DFT results

We ran PBEsol on Cu2 Ti3 W1 [P4/mmm, No. 123] and found that its single-crystal elastic constant C33 is 173.9 GPa, its single-crystal elastic constant C44 is 72.21 GPa, its Poisson's ratio ν$_H$ in the Hill approximation is 0.354, its speed of sound (longitudinal, polycrystalline) is 5.094 km/s, its transverse sound velocity v$_t$ of the polycrystalline aggregate is 2.418 km/s and its Debye temperature from elastic wave velocities is 331.3 K.
When TiS2 [P63mc] is calculated with r²SCAN+rVV10, the single-crystal elastic constant C33 is 42.34 GPa, the single-crystal elastic constant C44 is 8.02 GPa and the Poisson's ratio ν$_H$ in the Hill approximation is 0.247.
When Al2 Ge1 Te1 [I$\bar{4}$2d, No. 122] (at 4 GPa) is calculated with r2SCAN, the single-crystal elastic constant C33 is 105.8 GPa, the single-crystal elastic constant C44 is 44.39 GPa, the Poisson's ratio ν$_H$ in the Hill approximation is 0.297, the speed of sound (longitudinal, polycrystalline) is 5.304 km/s, the transverse sound velocity v$_t$ of the polycrystalline aggregate is 2.848 km/s and the Debye temperature from elastic wave velocities is 323.4 K.
We ran r2SCAN on Pd2Al [P63/mmc] and found that its single-crystal elastic constant C33 is 279.2 GPa, its single-crystal elastic constant C44 is 41.15 GPa, its Poisson's ratio ν$_H$ in the Hill approximation is 0.382, its speed of sound (longitudinal, polycrystalline) is 5.077 km/s, its transverse sound velocity v$_t$ of the polycrystalline aggregate is 2.222 km/s and its Debye temperature from elastic wave velocities is 306.4 K.
When Ga1 Ir4 La2 Si3 [P$\bar{4}$m2, No. 115] is calculated with PBEsol, the single-crystal elastic constant C33 is 262.1 GPa, the single-crystal elastic constant C44 is 73.17 GPa, the Poisson's ratio ν$_H$ in the Hill approximation is 0.346, the speed of sound (longitudinal, polycrystalline) is 4.732 km/s, the transverse sound velocity v$_t$ of the polycrystalline aggregate is 2.295 km/s and the Debye temperature from elastic wave velocities is 295.7 K.
We ran PBEsol on Y2Ni4AlGe3 [P-4m2] and found that its single-crystal elastic constant C33 is 194.0 GPa, its single-crystal elastic constant C44 is 64.92 GPa, its Poisson's ratio ν$_H$ in the Hill approximation is 0.318, its speed of sound (longitudinal, polycrystalline) is 5.464 km/s, its transverse sound velocity v$_t$ of the polycrystalline aggregate is 2.825 km/s and its Debye temperature from elastic wave velocities is 377.8 K.
We ran r2SCAN on Ba1 Se1 [P6$_3$/mmc, No. 194] and found that its single-crystal elastic constant C33 is 88.50 GPa, its single-crystal elastic constant C44 is 21.92 GPa, its Poisson's ratio ν$_H$ in the Hill approximation is 0.272, its speed of sound (longitudinal, polycrystalline) is 3.602 km/s, its transverse sound velocity v$_t$ of the polycrystalline aggregate is 2.017 km/s and its Debye temperature from elastic wave velocities is 201.8 K.
We ran HSE06 on Ba2 H1 P1 [P4/nmm, No. 129] and found that its single-crystal elastic constant C33 is 98.29 GPa, its single-crystal elastic constant C44 is 11.51 GPa and its Poisson's ratio ν$_H$ in the Hill approximation is 0.322.
When As1 B1 Hf1 Ti1 [P6$_3$mc, No. 186] (in the HfTiAsP lattice) is calculated with r2SCAN, the single-crystal elastic constant C33 is 203.2 GPa, the single-crystal elastic constant C44 is 90.23 GPa, the Poisson's ratio ν$_H$ in the Hill approximation is 0.200, the speed of sound (longitudinal, polycrystalline) is 4.997 km/s, the transverse sound velocity v$_t$ of the polycrystalline aggregate is 3.060 km/s and the Debye temperature from elastic wave velocities is 387.4 K.
We ran LDA on Ba1 Cu2 F2 S2 Sr1 [P4mm, No. 99] and found that its single-crystal elastic constant C33 is 120.1 GPa, its single-crystal elastic constant C44 is 51.34 GPa, its Poisson's ratio ν$_H$ in the Hill approximation is 0.297, its speed of sound (longitudinal, polycrystalline) is 5.059 km/s, its transverse sound velocity v$_t$ of the polycrystalline aggregate is 2.719 km/s and its Debye temperature from elastic wave velocities is 354.1 K.
We ran HSE06 on F2 H1 K1 [P6$_3$/mmc, No. 194] (in the TlHF$_2$ lattice) and found that its single-crystal elastic constant C33 is 29.54 GPa, its single-crystal elastic constant C44 is 4.50 GPa, its Poisson's ratio ν$_H$ in the Hill approximation is 0.211, its speed of sound (longitudinal, polycrystalline) is 3.254 km/s, its transverse sound velocity v$_t$ of the polycrystalline aggregate is 1.969 km/s and its Debye temperature from elastic wave velocities is 237.3 K.
We ran PBEsol on Al5 Nb1 Ni2 [I4/mmm, No. 139] and found that its single-crystal elastic constant C33 is 237.4 GPa, its single-crystal elastic constant C44 is 108.3 GPa, its Poisson's ratio ν$_H$ in the Hill approximation is 0.240, its speed of sound (longitudinal, polycrystalline) is 7.162 km/s, its transverse sound velocity v$_t$ of the polycrystalline aggregate is 4.189 km/s and its Debye temperature from elastic wave velocities is 577.5 K.
We ran HSE06 on Ga1 La1 Ni2 [P6$_3$/mmc, No. 194] and found that its single-crystal elastic constant C33 is 111.2 GPa, its single-crystal elastic constant C44 is 19.35 GPa, its Poisson's ratio ν$_H$ in the Hill approximation is 0.345, its speed of sound (longitudinal, polycrystalline) is 4.177 km/s, its transverse sound velocity v$_t$ of the polycrystalline aggregate is 2.031 km/s and its Debye temperature from elastic wave velocities is 258.5 K.
When TaNb2WC4 [R3m] is calculated with PBEsol, the single-crystal elastic constant C33 is 572.9 GPa, the single-crystal elastic constant C44 is 265.0 GPa, the Poisson's ratio ν$_H$ in the Hill approximation is 0.238, the speed of sound (longitudinal, polycrystalline) is 7.415 km/s, the transverse sound velocity v$_t$ of the polycrystalline aggregate is 4.347 km/s and the Debye temperature from elastic wave velocities is 649.4 K.
We ran r2SCAN on Al4 Co1 Cu2 [P4/mmm, No. 123] and found that its single-crystal elastic constant C33 is 215.8 GPa, its single-crystal elastic constant C44 is 97.17 GPa, its Poisson's ratio ν$_H$ in the Hill approximation is 0.265, its speed of sound (longitudinal, polycrystalline) is 6.758 km/s, its transverse sound velocity v$_t$ of the polycrystalline aggregate is 3.823 km/s and its Debye temperature from elastic wave velocities is 530.6 K.
When Cd1 O3 Si1 [R$\bar{3}$, No. 148] (in the ZnSiO$_3$ lattice) is calculated with PBEsol, the single-crystal elastic constant C33 is 348.9 GPa, the single-crystal elastic constant C44 is 70.41 GPa, the Poisson's ratio ν$_H$ in the Hill approximation is 0.373, the speed of sound (longitudinal, polycrystalline) is 8.051 km/s, the transverse sound velocity v$_t$ of the polycrystalline aggregate is 3.623 km/s and the Debye temperature from elastic wave velocities is 584.1 K.
When Ag1 In1 Ni2 Sb1 [P3m1, No. 156] is calculated with PBEsol, the single-crystal elastic constant C33 is 186.4 GPa, the single-crystal elastic constant C44 is 52.10 GPa, the Poisson's ratio ν$_H$ in the Hill approximation is 0.323, the speed of sound (longitudinal, polycrystalline) is 4.517 km/s, the transverse sound velocity v$_t$ of the polycrystalline aggregate is 2.310 km/s and the Debye temperature from elastic wave velocities is 301.6 K.
We ran PBEsol on Au5 Mg1 Zn2 [I4/mmm, No. 139] (in the MgAu$_5$Ag$_2$ lattice) and found that its single-crystal elastic constant C33 is 116.1 GPa, its single-crystal elastic constant C44 is 25.91 GPa, its Poisson's ratio ν$_H$ in the Hill approximation is 0.413, its speed of sound (longitudinal, polycrystalline) is 3.104 km/s, its transverse sound velocity v$_t$ of the polycrystalline aggregate is 1.195 km/s and its Debye temperature from elastic wave velocities is 157.6 K.
When Cu8Ga [I4/mmm] is calculated with r2SCAN, the single-crystal elastic constant C33 is 189.1 GPa, the single-crystal elastic constant C44 is 82.69 GPa, the Poisson's ratio ν$_H$ in the Hill approximation is 0.356, the speed of sound (longitudinal, polycrystalline) is 4.959 km/s, the transverse sound velocity v$_t$ of the polycrystalline aggregate is 2.341 km/s and the Debye temperature from elastic wave velocities is 345.0 K.
When Cd2 Cl2 Te1 [P$\bar{3}$m1, No. 164] is calculated with r²SCAN+D3(BJ), the single-crystal elastic constant C33 is 32.99 GPa, the single-crystal elastic constant C44 is 13.60 GPa, the Poisson's ratio ν$_H$ in the Hill approximation is 0.283, the speed of sound (longitudinal, polycrystalline) is 3.149 km/s, the transverse sound velocity v$_t$ of the polycrystalline aggregate is 1.731 km/s and the Debye temperature from elastic wave velocities is 193.7 K.
We ran HSEsol on Pt6 Sc1 Zn1 [P4/mmm, No. 123] and found that its single-crystal elastic constant C33 is 336.1 GPa, its single-crystal elastic constant C44 is 128.2 GPa, its Poisson's ratio ν$_H$ in the Hill approximation is 0.324, its speed of sound (longitudinal, polycrystalline) is 4.593 km/s, its transverse sound velocity v$_t$ of the polycrystalline aggregate is 2.342 km/s and its Debye temperature from elastic wave velocities is 318.2 K.
When Sb1 Y2 [P4/nmm, No. 129] is calculated with vdW-DF-cx, the single-crystal elastic constant C33 is 151.4 GPa, the single-crystal elastic constant C44 is 32.78 GPa, the Poisson's ratio ν$_H$ in the Hill approximation is 0.259, the speed of sound (longitudinal, polycrystalline) is 4.418 km/s, the transverse sound velocity v$_t$ of the polycrystalline aggregate is 2.520 km/s and the Debye temperature from elastic wave velocities is 276.2 K.
When C1 O2 [P4$_2$/mnm, No. 136] is calculated with optB88-vdW, the single-crystal elastic constant C33 is 16.73 GPa, the single-crystal elastic constant C44 is 9.49 GPa and the Poisson's ratio ν$_H$ in the Hill approximation is 0.314. Measurements on C1 O2 (Pa-3) find a Poisson's ratio of 0.26 (80 K).
We ran LDA on As2 Se3 [P$\bar{3}$m1, No. 164] and found that its single-crystal elastic constant C33 is 56.17 GPa, its single-crystal elastic constant C44 is 9.60 GPa and its Poisson's ratio ν$_H$ in the Hill approximation is 0.301. In experiments on As2 Se3 (amorphous), the Poisson's ratio is 0.297 (glass).
When Al6 Ga2 Rh1 [P$\bar{6}$2m, No. 189] is calculated with PBEsol, the single-crystal elastic constant C33 is 98.79 GPa, the single-crystal elastic constant C44 is 39.73 GPa, the Poisson's ratio ν$_H$ in the Hill approximation is 0.296, the speed of sound (longitudinal, polycrystalline) is 5.681 km/s, the transverse sound velocity v$_t$ of the polycrystalline aggregate is 3.059 km/s and the Debye temperature from elastic wave velocities is 401.9 K.
We ran r2SCAN on GeSi5 [R32] and found that its single-crystal elastic constant C33 is 221.5 GPa, its single-crystal elastic constant C44 is 52.81 GPa, its Poisson's ratio ν$_H$ in the Hill approximation is 0.211, its empirically estimated Vickers hardness is 10.08 GPa, its speed of sound (longitudinal, polycrystalline) is 7.958 km/s and its transverse sound velocity v$_t$ of the polycrystalline aggregate is 4.816 km/s.
When Ga1 O7 Sc1 Zn4 [P6$_3$/mmc, No. 194] is calculated with PBEsol, the single-crystal elastic constant C33 is 262.8 GPa, the single-crystal elastic constant C44 is 45.19 GPa, the Poisson's ratio ν$_H$ in the Hill approximation is 0.351, the speed of sound (longitudinal, polycrystalline) is 6.583 km/s, the transverse sound velocity v$_t$ of the polycrystalline aggregate is 3.157 km/s and the Debye temperature from elastic wave velocities is 467.4 K.
When Br6 Pd1 Sr1 [R$\bar{3}$, No. 148] is calculated with r2SCAN, the single-crystal elastic constant C33 is 41.10 GPa, the single-crystal elastic constant C44 is 11.67 GPa, the transverse sound velocity v$_t$ of the polycrystalline aggregate is 1.393 km/s and the Debye temperature from elastic wave velocities is 148.6 K.
When VCrCo6 [P-6m2] is calculated with r2SCAN, the single-crystal elastic constant C33 is 561.7 GPa, the single-crystal elastic constant C44 is 126.5 GPa, the Poisson's ratio ν$_H$ in the Hill approximation is 0.273, the speed of sound (longitudinal, polycrystalline) is 7.311 km/s, the transverse sound velocity v$_t$ of the polycrystalline aggregate is 4.088 km/s and the Debye temperature from elastic wave velocities is 622.3 K.
We ran PBEsol on Au1 Li1 Mn1 [I4mm, No. 107] and found that its single-crystal elastic constant C33 is 142.0 GPa, its single-crystal elastic constant C44 is 44.07 GPa, its largest local magnetic moment (spin contribution) is 3.840 Bohr magnetons and its orbital moment m$_{orb}$ of the most strongly magnetic element is -0.003 Bohr magnetons.
When C2 Cd2 Ta1 Ti3 [P3m1, No. 156] (in the Ti$_3$TaIn$_2$C$_2$ lattice) is calculated with PBEsol, the single-crystal elastic constant C33 is 233.9 GPa, the single-crystal elastic constant C44 is 57.74 GPa, the Poisson's ratio ν$_H$ in the Hill approximation is 0.257, the speed of sound (longitudinal, polycrystalline) is 5.394 km/s, the transverse sound velocity v$_t$ of the polycrystalline aggregate is 3.087 km/s and the Debye temperature from elastic wave velocities is 416.2 K.
We ran PBEsol on Au1 Bi2 K5 [R$\bar{3}$m, No. 166] and found that its single-crystal elastic constant C33 is 39.68 GPa, its single-crystal elastic constant C44 is 1.74 GPa and its Poisson's ratio ν$_H$ in the Hill approximation is 0.348.